Calculated properties

At the r²SCAN+U level, RbFeO2 (rubidium ferrite) [No. 82] shows a volume per atom of 16 Å³/atom. In the lab, RbFeO2 (Pbca) shows a volume of 16.86 Å³/atom (298 K, diffraction). According to DFT (PBEsol), Sr2Rh3Pd [No. 166] has a volume per atom of 19 Å³/atom.